First-principles data

1. hcp Ir (space group P63/mmc), +1.5% biaxial strain in the (11-20) plane: WC calculated VBM–CBM gap 0.00 eV [lab value: unstrained Ir (Fm-3m): band gap = 0 eV (a metal, no gap)]
2. Ga8Te2Se5S (space group P3m1), -1% uniaxial strain along [11-20]: HSE06@PBE calculated VBM–CBM gap 0.95 eV
3. Pb<sub>2</sub>ZrSnO<sub>6</sub> (space group Pmm2): revPBE calculated VBM–CBM gap 1.77 eV
4. ordered WS<sub>0.5</sub>Se<sub>1.5</sub> (space group P3m1): GW (G0W0 from PBE) calculated VBM–CBM gap 1.11 eV
5. orthorhombic platinum monosilicide (space group Pnma): revPBE calculated VBM–CBM gap 0.00 eV [lab value: band gap = 0 eV (B31, a metal, no gap)]
6. ordered Ga<sub>0.5</sub>Al<sub>0.5</sub>Sb (space group Pmn2<sub>1</sub>): PBEsol+D3 calculated VBM–CBM gap 0.77 eV
7. CdMn3Te4 (space group P-3m1), at 3 GPa: optB86b-vdW calculated VBM–CBM gap 0.00 eV
8. calcium difluoride (space group P4<sub>2</sub>/mnm), +3.6% equibiaxial strain in (001), other strain components zero: DFT (PBE) calculated VBM–CBM gap 6.52 eV [lab value: unstrained CaF2 (Fm-3m): band gap = 11.92 eV]
9. ordered W<sub>0.5</sub>Mo<sub>0.5</sub>N (space group Imm2): MS2 calculated VBM–CBM gap 0.00 eV
10. W<sub>3</sub>PtS<sub>2</sub>Se<sub>6</sub> (space group P3m1), [1-100]–[0001] shear strain: +6.75%: optB88-vdW calculated VBM–CBM gap 0.00 eV
11. BaSrTi2O6 (space group P4mm): HSE06 hybrid DFT calculated VBM–CBM gap 3.25 eV [lab value: Ba0.5Sr0.5TiO3 (alloy, Pm-3m): optical gap = 3.05 eV (film, spin-coated at 5500 rpm on Si(100), annealed 850 C, reflectance Tauc plot)]
12. ordered Cd<sub>0.5</sub>Zn<sub>0.5</sub>S (space group P-4m2), +1% uniaxial strain parallel to [110]: HSE06 hybrid DFT calculated VBM–CBM gap 2.35 eV
13. yttrium orthoscandate (space group Pm-3m): DFT (PBE) calculated VBM–CBM gap 2.36 eV [lab value: YScO3 (amorphous): band gap = 6.0 eV (film)]
14. ordered Mg<sub>0.5</sub>Zn<sub>0.5</sub>SnO<sub>3</sub> (space group R3): TASK calculated VBM–CBM gap 3.62 eV
15. magnesium silicon nitride (space group R3m): PBEsol0 calculated VBM–CBM gap 3.42 eV [lab value: MgSiN2 (Pna21): band gap = 5.6 eV (X-ray emission and absorption)]
16. ordered Ta<sub>0.5</sub>Nb<sub>0.5</sub>C (space group R-3m), (0001) plane strained biaxially by +1.2%: DFT-LDA calculated VBM–CBM gap 0.00 eV
17. LiBaAs (space group P-6m2): HSE06 hybrid DFT calculated VBM–CBM gap 1.23 eV
18. ScCu2GaO4 (space group P-3m1): DFT (PBEsol) calculated VBM–CBM gap 0.83 eV
19. Cr<sub>2</sub>OSI<sub>2</sub> (space group Pmm2): HSEsol calculated VBM–CBM gap 1.36 eV
20. ordered CdSnS<sub>1.5</sub>Se<sub>0.5</sub> (space group Cm), under an applied pressure of 6 GPa: WC calculated VBM–CBM gap 0.00 eV
21. MnFePtNi (space group Pmmm), +1.6% biaxial strain in the (010) plane: DFT (PBE) calculated VBM–CBM gap 0.00 eV
22. cubic perovskite barium zirconium oxide, relaxed from Pm-3m: HSE06@PBE calculated VBM–CBM gap 5.05 eV [lab value: optical gap = 4.76 eV (assuming an indirect gap, at an unstated temperature, from a Tauc plot of transmission, on a single crystal)]
23. YGaAl<sub>2</sub>N<sub>4</sub> (space group P-42m), [110]–[001] shear strain: +3.6%: RPBE calculated VBM–CBM gap 1.99 eV
24. KHgSb (space group P6<sub>3</sub>/mmc), -4.5% uniaxial strain parallel to [1-100]: PBE+D3(BJ) calculated VBM–CBM gap 0.00 eV [lab value: KHgSb (P63/mmc): band gap = 0.2 eV (roughly, an indirect gap, at 10 K, by angle-resolved photoemission, on a single crystal)]